DFT results

ordered Cs0.5Rb0.5H in P4/mmm, No. 123 by DFT (PBEsol) => calculated largest spacing between adjacent energy levels near the Fermi level 2.320 eV, calculated occupied-unoccupied gap 2.320 eV
Sn2Ge3SeTe4 in R3m, No. 160 by DFT (PBEsol) => elastic stiffness coefficient c33 54.08 GPa, elastic stiffness coefficient c44 36.81 GPa, ν_VRH 0.226, polycrystalline longitudinal sound velocity 3.582 km s⁻¹, transverse elastic wave velocity in the polycrystal 2.131 km s⁻¹, θD from the mean sound velocity 233.6 K
Hf3MnN in Cmcm, (110) surface, 12.4 Å film by DFT (PBEsol) => N(E) within ~0.2 eV of EF 0.803 states/eV per atom, spin polarization ratio near the Fermi energy -2.88 %, maximum site-projected spin moment 2.994 μ_B
full-Heusler MgPd2Sb, Sn substituting for Sb (SnSb), on 1 of 8 sublattice sites by DFT (PBEsol) => N(E) within ~0.4 eV of EF 0.326 states/eV per atom
cinnabar (HgS) in P3221 by mTASK => calculated largest spacing between adjacent energy levels near the Fermi level 2.511 eV, calculated occupied-unoccupied gap 2.511 eV [experiment: band gap = 2.0 eV]
SrMg2Au4Al in R-3m, No. 166, (10-10) slab, 5.2 Å thick by r2SCAN meta-GGA => mean nearest-neighbour distance 2.691 angstrom, film thickness measured between the outermost atomic centers 6.024 angstrom, smallest interatomic separation 2.497 angstrom
Mg15InCu4Ga4 in C2 by DFT (PBEsol) => N(E) within ~0.4 eV of EF 0.375 states/eV per atom
ordered Ba2Si0.5Ge0.5 in R-3m, No. 166, (11-20) slab, 11.1 Å thick by DFT-LDA => vacuum work function 2.61 eV
ordered CdSe0.75Te0.25 in R3m, No. 160 by PET-OMat-S (machine-learned potential) => V/N 31.4 Å³ per atom
NbGa11Se18 in P1 by DFT (PBEsol) => maximum site-projected spin moment 1.044 μ_B
NbCrP in P31m by HSE06 hybrid DFT (remark: doubtful: a missing or small moment may come from starting with too little spin, or none) => maximum site-projected spin moment 0.013 μ_B
Ta2CoSi2 in Immm, No. 71 by mBEEF => N(E) within ~0.4 eV of EF 0.534 states/eV per atom